First-principles data

Compound & Symmetry & Case & Method & Remark & Result & expt. \\
\hline
TiCuGaAl & Pmmm & - & r2SCAN & - & theoretical density 6.040 g/cc; mean nearest-neighbour distance 2.691 Å; lattice constant a 3.763 Å; cell length b 3.849 Å; c lattice constant 3.950 Å; mean bond length between the Ti site and its 12 nearest neighbours 2.726 Å & - \\
MgBeZnSe$_{3}$ & P3m1 & - & r2SCAN & - & cell volume per atom 22 Å³ per atom & - \\
L21 MnFe2Ga & Fm-3m & - & PBEsol & not the ground state & cell volume per atom 11 Å³ per atom & - \\
GaAl$_{4}$P$_{4}$Sb & R3m & - & r2SCAN & without LO-TO splitting & highest optical phonon frequency at Γ 460 1/cm & - \\
Ca5NbO6 & C2/m & - & SevenNet-l3i5 (machine-learned potential) & without LO-TO splitting & highest optical phonon frequency at Γ 431 1/cm & - \\
Fe$_{3}$Ni$_{2}$ & C2/m & - & HSE06 & - & cell volume per atom 12 Å³ per atom & - \\
Ti$_{2}$CuGe & P4/mmm & +1% biaxial strain parallel to (001) & r2SCAN & - & theoretical VBM–CBM gap 0.0 eV & - \\
NaScSTe & Cc & - & HSE06 & - & theoretical VBM–CBM gap 2.4 eV & - \\
PbHfO3 & R3m & - & M11 & - & theoretical VBM–CBM gap 9.5 eV & PbHfO3 (perovskite, Pbam): band gap 3.4 eV (optical measurement) \\
K$_{2}$Tl$_{3}$InBr$_{6}$ & C2 & +0.5% biaxial strain parallel to (001) & PBEsol & - & strain energy 0.091 meV atom⁻¹; average in-plane stress (tensile positive) 0.083 GPa & - \\
In3AlSb3As & Cm & -0.5% uniaxial strain along [100] & LDA & doubtful: the gap is so narrow that the bands may be crossed or inverted & theoretical lowest direct band-gap energy E$_{dir}$ 0.052 eV & - \\
AgZnVS$_{3}$O & P1 & - & r2SCAN & - & bulk modulus B$_{0}$ 28 GPa & - \\
MoPt2-type VPt$_{2}$ & - & -2.25% (010) biaxial strain, out-of-plane dimension fixed & HSEsol & - & DOS near E$_{F}$ (about ±0.2 eV) 0.436 states/eV per atom; Fermi-surface average of v$_{F}$ 7.207 10⁵ m/s; strain energy 30.62 meV atom⁻¹; average in-plane stress (tensile positive) -16.86 GPa & - \\
WTi$_{2}$S$_{5}$Te & P3m1 & - & TASK & - & magnetic moment per atom 0.1 μ_B/atom & - \\
titanium gold nitride (Ti₃AuN) & #194 & - & r2SCAN & - & heat of formation -1.0 eV atom⁻¹ & - \\
Ba$_{2}$GaNbO$_{6}$ & Fm$\bar{3}$m & -3% biaxial strain parallel to (111) & PBEsol & - & cell volume per atom 12 Å³ per atom & - \\